AgScCr2O8·2H2O (P-1): theory against experiment

Volume. Experiment gives 11.36 Å³/atom (diffraction). Calculations give 11.14 Å³/atom with DFT (r2SCAN) and 10.86 Å³/atom with r2SCAN+rVV10.